r2SCAN+rVV10 predicts that C13H12AgN3O3 (space group P-1) has an E_f of -0.19 eV/atom.

r2SCAN+rVV10 gives Sr3InO (space group Pm-3m) an E_f of -1.50 eV/atom.

r2SCAN meta-GGA predicts that Y2NiPt3Ga2 (space group P3m1) has an E_f of -0.99 eV/atom.

r2SCAN meta-GGA gives CrFe2SnC (space group C2/m) an E_f of 0.13 eV/atom.

r2SCAN meta-GGA predicts that NaLa(SeO3)2 (space group P21/c) has an E_f of -1.91 eV/atom.

Experimentally, MgV2O6 (C2/m) has a formation enthalpy of -2.5353 eV/atom (298 K). r2SCAN+rVV10 gives brannerite-type MgV2O6 an E_f of -2.68 eV/atom.

r2SCAN+rVV10 predicts that Ba2InAsO (space group P21/m) has an E_f of -1.67 eV/atom.

r2SCAN meta-GGA gives La6AuGe2 (space group Immm) an E_f of -0.63 eV/atom.

r2SCAN meta-GGA gives YAgSe2 (space group P-421m) an E_f of -1.44 eV/atom.

r2SCAN meta-GGA predicts that Mg3Pt5 (space group Pbam) has an E_f of -0.75 eV/atom.

r2SCAN meta-GGA gives Mg3RhPd2 (space group P-3m1) an E_f of -0.67 eV/atom.

r2SCAN meta-GGA predicts that LaMg3Co8 (space group R3m) has an E_f of 0.06 eV/atom.

r2SCAN+rVV10 gives Bi7Sb3 (space group R3m) an E_f of 0.00 eV/atom.

r2SCAN meta-GGA gives Pt5Sn (space group Cmmm) an E_f of -0.23 eV/atom.

As measured, CeSb (Fm-3m) has a formation enthalpy of -253 kJ/mol, or -1.31 eV/atom (powder, 300 K, calorimetry). r2SCAN+rVV10 predicts that CeSb (space group Fm-3m) has an E_f of -1.36 eV/atom.

r2SCAN+rVV10 gives CsHgScTe3 (space group Cmcm) an E_f of -1.05 eV/atom.